1. Pt4S2SeOTe4 (space group Cm): DFT (LDA) (remark: doubtful: it includes the strain energy of another functional's geometry) enthalpy of mixing ΔH_mix from the P3m1 end members Pt2SSeTe2 and Pt2SOTe2 25.02 meV per atom
2. Sr3Ga2SnSi (space group Imm2): r2SCAN+rVV10+SOC mean density of states in a window of roughly ±0.2 eV centred on E_F 0.277 states/eV per atom
3. InSn2N (space group R-3m): DFT (PBEsol) bulk modulus 60 GPa
4. B1 GaP: hybrid DFT (HSE06) atomic volume 16.7 Å³ per atom [experimental value: GaP (F-43m): volume = 20.24 Å³/atom (diffraction)]
5. chalcopyrite GaAgTe2, (110) in-plane biaxial strain of +3%: HLE17 calculated band gap 0.71 eV [experimental value: unstrained GaAgTe2 (I-42d): band gap = 1.32 eV]
6. AlB2P3 (space group P3m1), at the lattice parameters of AlB2As3: DFT (r2SCAN) calculated band gap 1.05 eV
7. Hg6CdTe7 (space group R3m): HISS electron effective mass 0.03 mₑ
8. ZnCuY2As2O2 (space group P-4m2): DFT (r2SCAN) wavenumber of the lowest-lying optical phonon at the Brillouin zone centre (negative if imaginary) 57.65 cm-1
9. CuLa2Ba (space group P4mm): DFT (PBEsol) atomic volume 31.9 Å³ per atom
10. Ta2Pb4O9 (space group P63/m): DFT (PBEsol) calculated E_g^dir 2.772 eV
11. BeO (space group P42/mnm): hybrid DFT (HSE06) wavenumber of the lowest-lying optical phonon at the Brillouin zone centre (negative if imaginary) 193.1 cm-1
12. Si2CGe (space group P-4m2), uniaxial strain ε = -1.5% along [100]: DFT (r2SCAN) wavenumber of the lowest-lying optical phonon at the Brillouin zone centre (negative if imaginary) 92.50 cm-1
13. MnCaF6 (space group R-3), uniaxial strain ε = -1.5% along [0001]: DFT (r2SCAN) (remark: without LO-TO splitting) highest-frequency Γ mode without LO–TO splitting 632 cm-1
14. Rh (space group R-3m): DFT (r2SCAN) unit-cell edge length a 2.691 Å, cell length c 19.73 Å, density 12.43 g/cm^3, nearest-neighbor distance averaged over all atoms 2.677 Å [experimental value: Rh (ccp, Fm-3m): density = 12.41 g/cm³ (293 K)]
15. AgSr2LiO4 (space group P4/mmm): AM05 atomic volume 13.9 Å³ per atom
16. VWGeSi3 (space group Cm): r2SCAN+SOC mean density of states in a window of roughly ±0.2 eV centred on E_F 0.314 states/eV per atom
17. ordered Rb0.6Li0.4I (space group Immm): DFT (r2SCAN) (remark: doubtful: the cell's symmetry or starting geometry may have kept it from a lower structure) density 3.868 g/cm^3, unit-cell edge length a 4.558 Å, lattice parameter b 6.248 Å, cell length c 27.28 Å
18. Sn2InCu6Rh3 (space group C2/m): DFT (r2SCAN) mean density of states in a window of roughly ±0.4 eV centred on E_F 0.358 states/eV per atom
19. 1T-MnSe2 (space group P-3m1): rVV10 mean density of states in a window of roughly ±0.2 eV centred on E_F 0.536 states/eV per atom, mean magnitude of the group velocity on the Fermi surface 2.659 10⁵ m/s, spin polarization around the Fermi energy -21.42 %, maximum local spin moment 2.967 μB [experimental value: MnSe2 (cubic, Pa-3): ordered moment = 5 μB (for Mn, 4.2 K)]
20. Cs2S (space group Fm-3m): DFT (r2SCAN) (remark: without LO-TO splitting) highest-frequency Γ mode without LO–TO splitting 133 cm-1
21. VLi3S3Se (space group R3m): AM05 atomic volume 27.4 Å³ per atom
22. ZnPd2Sc2 (space group Immm), at the lattice parameters of Sc2Ni2Zn: WC mean density of states in a window of roughly ±0.2 eV centred on E_F 0.632 states/eV per atom
23. Ga2Ag2GeO6 (space group C2/m): DFT (PBEsol) electron effective mass 0.39 mₑ
24. hexagonal LiO, +4.5% shear deformation between [0001] and [11-20]: DFT (PBEsol) ε(0) 9.6